r2SCAN+U predicts that Ba2NiTcO6 (R-3m) has an average volume per atom of 13.5 A^3/atom.
DFT-r2SCAN predicts that orthorhombic AlMg₁₄Y (#38) has an average volume per atom of 22.8 A^3/atom.
DFT-r2SCAN predicts that tetragonal InPr₁₂Pt₇ (#140) has an average volume per atom of 27.2 A^3/atom. Measurements on it find a volume of 25.96 Å³/atom (diffraction).
r2SCAN+U predicts that orthorhombic Cl₅CsPuRb₂ (#71) has an average volume per atom of 37.8 A^3/atom.